Calculated properties

NaTiS2 in P-3m1
functional: HSE06 hybrid DFT
E_f: -1.5 eV per atom

CrNi3 in P4/mmm
functional: vdW-DF-cx
N(E) within ~0.4 eV of E_F: 1.485 states/eV per atom

cubic CaSiO3 perovskite
functional: MACE-MPA-0 (machine-learned potential)
mean atomic volume: 9 Å3/atom
experiment: CaSiO3 (P-1): volume 13.36 Å³/atom (diffraction)

CuGeAsTe in R3m
functional: PET-OMat-S (machine-learned potential)
Hill-averaged shear modulus G_H: 16.76 GPa
VRH-averaged elastic modulus E: 45.68 GPa
C11: 78.55 GPa
C12: 53.17 GPa
C13: 36.30 GPa
C33: 92.15 GPa

NbCo4Cu in F-43m
functional: r2SCAN meta-GGA
N(E) within ~0.4 eV of E_F: 0.971 states/eV per atom
spin polarization P close to the Fermi level: -49.56 %
maximum site-projected spin moment: 1.627 μB

HfSb2 in P4/nmm
functional: HSE06 hybrid DFT
B_0: 96 GPa

MgMnSe2 in P4/mmm, 1 + 1 superlattice
functional: HISS
remark: not the ground state
net magnetization: 1.2 μ_B/atom

Co4ZrTiSi4 in Pmmn, 2 + 2 superlattice
functional: r2SCAN meta-GGA
N(E) within ~0.4 eV of E_F: 0.522 states/eV per atom

L12 Pt3Ag in Pm-3m
functional: vdW-DF-cx
E_f: 0.0 eV per atom

CsGdSeS in P2/m, 1 + 1 superlattice
functional: HSE06 hybrid DFT
maximum site-projected spin moment: 7.022 μB

MoWSiGe3 in Amm2, 1 + 1 superlattice
functional: PBEsol+DMFT
computed VBM–CBM gap: 0.0 eV

Sc3CuPt in P2/c, 2 + 2 superlattice
functional: HSE06 hybrid DFT
computed VBM–CBM gap: 0.0 eV